First-principles data

IrCoHfMg in F-43m
functional: r2SCAN
small-sphere absorption in water over the 400–700 nm range: 15 μm²/μm³
small-sphere absorption in water over the 700–1350 nm range: 6.4 μm²/μm³

Pd₂Ni₆Fe in C2/m
functional: r2SCAN
plasma frequency ωp: 5.53 eV
rms band velocity at the Fermi level: 4.26 ×10⁵ m/s
ρ0 × λ: 9.16 ×10⁻¹⁶ Ω m²
lowest plasma frequency ωp: 5.10 eV
maximum plasma frequency: 5.91 eV
ρ0λ along the best axis: 8.62 ×10⁻¹⁶ Ω m²

Ni₂Fe in C2/m
functional: r2SCAN
single-crystal elastic constant C44: 135 GPa
single-crystal elastic constant C55: 73.5 GPa
single-crystal elastic constant C66: 134 GPa
single-crystal elastic constant C15: 27.2 GPa
single-crystal elastic constant C25: -15.2 GPa
single-crystal elastic constant C35: -37.6 GPa

NiAgTe₄ in P2/m
functional: r2SCAN+rVV10
plasma frequency ωp: 4.52 eV
rms band velocity at the Fermi level: 6.21 ×10⁵ m/s
ρ0 × λ: 16.0 ×10⁻¹⁶ Ω m²
lowest plasma frequency ωp: 3.56 eV
maximum plasma frequency: 5.04 eV
ρ0λ along the best axis: 13.0 ×10⁻¹⁶ Ω m²

VCo₂Si in Fm-3m
functional: r2SCAN
shortest Co–Si bond length: 2.44 angstrom
shortest Co–V bond length: 2.44 angstrom

Zn₃Ti₃Hf₂ in Pmmm
functional: r2SCAN
mean Hf Bader volume: 18.2 Å3
mean Ti Bader volume: 14.0 Å3
mean Zn Bader volume: 19.6 Å3

Au₂Pd₈Te in Immm
functional: r2SCAN
unscreened Drude plasma energy: 4.07 eV
lowest principal unscreened plasma frequency: 3.56 eV
localized surface plasmon resonance quality factor −ε1/ε2 at 633 nm: 0.46
fraction of incident sunlight absorbed by an opaque specimen: 35 %
fraction of daylight transmitted by a 10-nm-thick film: 28 %
hyperbolic spectral bandwidth Δ(ħω): 0.00 eV

CsC3ON3 in P21/c
functional: r2SCAN
mean Cs Bader volume: 37.2 Å3
mean C Bader volume: 9.9 Å3
mean O Bader volume: 16.9 Å3
mean N Bader volume: 19.7 Å3

Zn₂Au₃Pd₇ in Fmmm
functional: r2SCAN
plasma frequency ωp: 4.85 eV
rms band velocity at the Fermi level: 4.90 ×10⁵ m/s
ρ0 × λ: 11.8 ×10⁻¹⁶ Ω m²
lowest plasma frequency ωp: 4.74 eV
maximum plasma frequency: 4.97 eV
ρ0λ along the best axis: 11.2 ×10⁻¹⁶ Ω m²

RuLaSb₃ in Pbcm
functional: r2SCAN+rVV10
D(EF): 0.50 per eV per atom

CaYPt10 in Pmmm
functional: r2SCAN
distance between nearest platinum atoms: 2.65 angstrom
shortest Y–Pt bond length: 3.06 angstrom
shortest Ca–Pt bond length: 3.09 angstrom

Ba3YSb3 in C2/c
functional: r2SCAN+rVV10
Ba 5p PDOS per atom integrated over occupied states: 6.0
centre of gravity of the occupied Ba 5p states with respect to the top of the valence band: -13.78 eV
Y 4d PDOS per atom integrated over occupied states: 1.9
Sb 5s PDOS per atom integrated over occupied states: 1.7
centre of gravity of the occupied Sb 5s states with respect to the top of the valence band: -8.37 eV
Sb 5p PDOS per atom integrated over occupied states: 4.6

VSn₂KBr₈ in P-1
functional: r2SCAN+U+rVV10
energy above the convex hull: 54 meV per atom
density ρ: 4.23 g/cm3
E_form (SOC): -1.064 eV atom⁻¹

C₁₅H₁₈O₇ in P2₁
functional: r2SCAN+rVV10
mean C Bader volume: 8.0 Å3
mean H Bader volume: 5.9 Å3
mean O Bader volume: 16.1 Å3

IrYB₄ in Cmmm
functional: r2SCAN
D(EF): 0.18 per eV per atom

LuHCl2 in P63/mmc
functional: r2SCAN+rVV10
E_form: -2.04 eV atom⁻¹

MgCu2Al in Fm-3m
functional: r2SCAN
Cu 3d PDOS per atom integrated over occupied states: 9.8
normalized first moment of the occupied Cu 3d projected density of states about EF: -3.77 eV
Al 3p PDOS per atom integrated over occupied states: 3.2
normalized first moment of the occupied Al 3p projected density of states about EF: -3.49 eV

K₂PoBr₆ in P2₁/c
functional: r2SCAN+rVV10
E_form: -1.23 eV atom⁻¹

ordered GaSb₀.₅P₀.₅ in I-42d
functional: r2SCAN
theoretical dE_g^dir/d ln V: -8.38 eV
bulk modulus (K): 68.2 GPa

Zn₅Au₅Ca₂ in Pmmm
functional: r2SCAN
interband imaginary permittivity ε″ at 3 eV: 4.7
interband imaginary permittivity ε″ at 5 eV: 6.1

CmBS₃ in Pna2₁
functional: r2SCAN shifted to the HSE06 gap
photon energy hν at the 1 per micron onset of direct absorption: 3.35 eV
theoretical excess of the optical onset over the energy gap: 0.09 eV
photon energy hν at the 10 per micron onset of direct absorption: 3.60 eV
α_dir(589 nm): 0.00 per μm
ideal solar conversion efficiency of a 0.5 micron thick PV cell without phonon-assisted absorption: 1.9 %

C₁₈H₁₂AuS₁₂ in P-1
functional: r2SCAN+rVV10
average volume per atom: 12.6 Å^3/atom
experimental value: volume 12.71 Å³/atom (9 K, diffraction)

Cu2Ag2Au3 in Cmmm
functional: r2SCAN
real part of the dielectric constant at a wavelength of 633 nm: -11
imaginary part of the dielectric constant at a wavelength of 633 nm: 7.4

MnY₂Si₂ in C2/m
functional: r2SCAN
D(EF): 0.14 per eV per atom